Calculated properties

* Hg2Hf2B3 in P-3m1, #164: DFT (r2SCAN) volume 14.1 A^3/atom
* NiMg4O5 in C2/c, #15: DFT (r2SCAN) volume 9.5 A^3/atom
* CaLuAl3O7 in P-1: hybrid DFT (HSE06) volume 14.3 A^3/atom
* ThCu2Rb2S4 in C2/m, #12: hybrid DFT (HSE06) volume 24.7 A^3/atom
* Al4RhRa in P4/nbm, #125: DFT (r2SCAN) volume 24.6 A^3/atom
* ScTiC in F-43m: DFT (r2SCAN) volume 15.3 A^3/atom
* WB2 in P-6m2, #187: DFT (r2SCAN) volume 9.3 A^3/atom; vs experiment: WB2 (P6/mmm): volume = 8.03 Å³/atom (diffraction)
* PaNdO4 in P4/mmm, #123: DFT (r2SCAN) volume 13.7 A^3/atom
* AlOsMoSi2 in I4mm, #107: DFT (r2SCAN) volume 13.5 A^3/atom
* ScY2N3 in P-3m1, #164: DFT (r2SCAN) volume 13.6 A^3/atom
* NiCa2Si2 in C2/m, #12: DFT (r2SCAN) volume 20.1 A^3/atom
* Bi2W6Ta7Na in P4/mmm, #123: DFT (r2SCAN) volume 18.8 A^3/atom
* Ra9Sn4O18 in P4/m, #83: DFT (r2SCAN) volume 17.5 A^3/atom
* Ge2SiO6 in P4_2/mnm, #136: r2SCAN+rVV10 volume 8.7 A^3/atom
* Mo9Zn7Al20 in Fmmm: OFR2 volume 14.5 A^3/atom
* Cd2Sb4SiBr8 in P3m1, #156: r2SCAN+rVV10 volume 33.1 A^3/atom